When LiMgZn3Al [R3m] is calculated with r2SCAN+D3(BJ), the atomic volume is 15.7 Å³/atom. We ran DFT-PBEsol on KRhS2 [R-3m] and found that its atomic volume is 23.1 Å³/atom. We ran MACE-MPA-0 (machine-learned potential) on Ta2Mo3IrAl2 [P4mm] and found that its atomic volume is 15.6 Å³/atom. We ran DFT (LDA) on Mg3AlB8 [P6/mmm] and found that its atomic volume is 8.9 Å³/atom. When LiMgPtAs [F-43m] is calculated with TM, the atomic volume is 15.0 Å³/atom. We ran PET-OMat-S (machine-learned potential) on Co2NiIn3 [P4/mmm] and found that its atomic volume is 15.4 Å³/atom. We ran DFT-PBEsol on Ti2InN [R-3m] and found that its atomic volume is 14.1 Å³/atom. We ran GFN1-xTB (tight binding) on Ga3AlAs3Sb [R3m] and found that its atomic volume is 24.6 Å³/atom. We ran DFT-r2SCAN on BaHfN2O8 [C2/m] and found that its atomic volume is 13.0 Å³/atom. When SiSSe [Ima2] is calculated with r2SCAN+rVV10 (remark: doubtful: it relaxed to a cell whose proportions differ from the given one's by over 8%), the atomic volume is 26.4 Å³/atom. When In2GaAlP4 [Amm2] is calculated with DFT-PBEsol, the atomic volume is 22.7 Å³/atom. When CsK4CuO2S [P4/mmm] is calculated with MACE-MPA-0 (machine-learned potential), the atomic volume is 29.0 Å³/atom. When SrCa2LaIr [P4/mmm] is calculated with r2SCAN+rVV10, the atomic volume is 36.5 Å³/atom. When Rb2VF4 [I4/mmm] (-1% (001) biaxial strain) is calculated with MACE-MPA-0+D3(BJ) (machine-learned potential), the atomic volume is 17.6 Å³/atom. When Sr2ZnCd3Ga2Si2 [C2] is calculated with SG4, the atomic volume is 21.4 Å³/atom. We ran DFT-HSE06 on Sr2IrRuFe2Si4 [C222] (remark: doubtful) and found that its atomic volume is 17.8 Å³/atom. We ran DFT (LDA) on NaGaGeBrCl5 [P1] and found that its atomic volume is 23.4 Å³/atom. When HfSe3 [P21/m] (ε_[010] = -1.5%, uniaxial) is calculated with HSE06+D3(BJ), the atomic volume is 22.0 Å³/atom. When TiO2(B) [C2/m] (ε_[010] = -0.5%, uniaxial) is calculated with Buckingham (force field), the atomic volume is 11.9 Å³/atom. In experiments on unstrained TiO2 (P42/mnm), the volume is 10.40 Å³/atom (diffraction). We ran DFT-PBEsol on Ta2VIr3Rh3Zn3 [Imm2] and found that its atomic volume is 14.1 Å³/atom. When LaYCdZn [P4mm] is calculated with WC, the atomic volume is 25.1 Å³/atom. We ran CAM-B3LYP+SOC on LaBiSc2O6 [R3] and found that its atomic volume is 13.7 Å³/atom. We ran r2SCAN+rVV10 on CuAl2-type Ta2Ni [I4/mcm] and found that its atomic volume is 15.3 Å³/atom. In the lab, it shows a volume of 15.55 Å³/atom (diffraction). When Cs4TlCl5 [I4] (ε_[100] = +2.4%, uniaxial) is calculated with DFT-PBEsol, the atomic volume is 39.6 Å³/atom.